formula; case; measured; theory; remark; top optical phonon [cm-1]
phenacite-type Ge3N4; +3.6% shear strain between [1-100] and [11-20]; unstrained Ge3N4 (Fd-3m): highest zone-centre phonon = 856 cm⁻¹ (powder, Raman spectroscopy); GGA-PBEsol; without LO-TO splitting; 891
α-MoB; +1.6% biaxial strain in the (100) plane, other dimensions held; -; r²SCAN; without LO-TO splitting; 653